| Compound | Space group | Theory | Remark | Result | lab value |
|---|---|---|---|---|---|
| Ba$_8$Ni | I-4m2 | r2SCAN | - | largest local moment 0.16 Bohr magnetons; net magnetization 0.01 T; absolute spin polarisation at the Fermi level 10 %; energy by which FM order is favored over the best competing order 78 meV per magnetic atom | - |
| Fe$_2$CrO$_3$F$_3$ | P-1 | r2SCAN+U | the magnetic order is undecided | largest local moment 4.03 Bohr magnetons; net magnetization 0.34 T; energy by which FM order is favored over the best competing order -86.7 meV per magnetic atom | - |
| Cu2Sb-type manganese aluminum germanide | P4/nmm | LDA | - | largest local moment 1.53 Bohr magnetons; net magnetization 0.44 T; absolute spin polarisation at the Fermi level 70 %; energy by which FM order is favored over the best competing order 8 meV per magnetic atom | ordered moment 1.4 μB (powder, for Mn, neutron diffraction), saturation magnetisation 0.369 T (tetragonal, single crystal, 298 K, magnetization curves) |
| CoB2O4 | P21/c | r2SCAN+U | - | largest local moment 2.57 Bohr magnetons; net magnetization 0.00 T; energy by which FM order is favored over the best competing order -2.1 meV per magnetic atom | - |
| iron(II) chromate | Pc | r2SCAN+U | - | largest local moment 3.86 Bohr magnetons; net magnetization 0.00 T; energy by which FM order is favored over the best competing order -27 meV per magnetic atom | - |
| Rb2Ba2V3F12 | R-3 | r2SCAN+rVV10 | the magnetic order is undecided | largest local moment 2.05 Bohr magnetons; net magnetization 0.12 T; energy by which FM order is favored over the best competing order -190 meV per magnetic atom | - |
| Li5V3O8 | P2/m | r2SCAN+U | - | largest local moment 1.40 Bohr magnetons; net magnetization 0.00 T; energy by which FM order is favored over the best competing order -12 meV per magnetic atom | - |
| NaMgMoF6 | P-31c | r2SCAN+U | the magnetic order is undecided | largest local moment 1.76 Bohr magnetons; net magnetization 0.32 T; energy by which FM order is favored over the best competing order 0.0 meV per magnetic atom | - |
| Ba$_2$MnFeO$_6$ | P4/mmm | r2SCAN | - | largest local moment 3.24 Bohr magnetons; net magnetization 0.67 T; absolute spin polarisation at the Fermi level 63 %; energy by which FM order is favored over the best competing order 15.5 meV per magnetic atom | - |
| CuFeF$_4$ | C2/m | r2SCAN | - | largest local moment 3.61 Bohr magnetons; net magnetization 0.00 T; absolute spin polarisation at the Fermi level 0.0 %; energy by which FM order is favored over the best competing order -9 meV per magnetic atom | - |
| Fe$_2$O$_3$(OH) | Pmc2$_1$ | r2SCAN+rVV10 | - | largest local moment 3.64 Bohr magnetons; net magnetization 0.18 T; absolute spin polarisation at the Fermi level 74 %; energy by which FM order is favored over the best competing order -207 meV per magnetic atom | - |
| BaFeAs$_2$ | P2$_1$/m | r2SCAN | - | largest local moment 2.96 Bohr magnetons; net magnetization 0.00 T; absolute spin polarisation at the Fermi level 0.0 %; energy by which FM order is favored over the best competing order -313 meV per magnetic atom | - |
| Gd2Si2O7 | C2/m | PBE | - | largest local moment 6.80 Bohr magnetons; net magnetization 0.00 T; energy by which FM order is favored over the best competing order -4 meV per magnetic atom | - |
| hexagonal Cs2NaFeF6 | R-3m | r2SCAN | the magnetic order is undecided | largest local moment 4.04 Bohr magnetons; net magnetization 0.00 T; energy by which FM order is favored over the best competing order 0.0 meV per magnetic atom | - |
| MnNi$_3$Be$_4$ | I4/mmm | PBEsol | - | largest local moment 2.02 Bohr magnetons; net magnetization 0.33 T; absolute spin polarisation at the Fermi level 57 %; energy by which FM order is favored over the best competing order 49 meV per magnetic atom | - |
| manganese(III) oxide | P-31c | r2SCAN+U | - | largest local moment 4.02 Bohr magnetons; net magnetization 1.13 T; energy by which FM order is favored over the best competing order -23 meV per magnetic atom | Mn2O3 (Pbca): ordered moment 3.3 μB (for Mn, 2 K, neutron powder diffraction) |
| MnRuVO6 | P312 | r2SCAN+U | - | largest local moment 3.87 Bohr magnetons; net magnetization 0.25 T; absolute spin polarisation at the Fermi level 100 %; energy by which FM order is favored over the best competing order 70 meV per magnetic atom | - |
| Ac$_3$CmBi$_4$ | I4/mmm | r2SCAN | - | largest local moment 6.97 Bohr magnetons; net magnetization 0.00 T; absolute spin polarisation at the Fermi level 0.0 %; energy by which FM order is favored over the best competing order -6 meV per magnetic atom | - |
| manganese antimony telluride | R-3m | r2SCAN+rVV10 | - | largest local moment 4.42 Bohr magnetons; net magnetization 0.00 T; energy by which FM order is favored over the best competing order -5 meV per magnetic atom | - |
| Mn$_7$O$_8$ | Fm-3m | r2SCAN+U | - | largest local moment 4.24 Bohr magnetons; net magnetization 0.21 T; energy by which FM order is favored over the best competing order -52.8 meV per magnetic atom | - |
| uranium dioxide | Cmc2$_1$ | r2SCAN+U | the magnetic order is undecided | largest local moment 1.67 Bohr magnetons; net magnetization 0.56 T; energy by which FM order is favored over the best competing order 1 meV per magnetic atom | UO2 (fluorite, Fm-3m): ordered moment 1.78 μB (single crystal, for U, 5 K, neutron diffraction) |
| LiLu$_2$RuO$_6$ | P2$_1$/c | r2SCAN | - | largest local moment 1.55 Bohr magnetons; net magnetization 0.00 T; energy by which FM order is favored over the best competing order -21 meV per magnetic atom | - |
| KGdSc$_4$S$_6$ | P-3m1 | r2SCAN | - | largest local moment 7.01 Bohr magnetons; net magnetization 0.00 T; absolute spin polarisation at the Fermi level 0.0 %; energy by which FM order is favored over the best competing order -16 meV per magnetic atom | - |
| Sr$_2$RuVO$_6$ | Fm-3m | r2SCAN | - | largest local moment 0.93 Bohr magnetons; net magnetization 0.10 T; absolute spin polarisation at the Fermi level 100 % | - |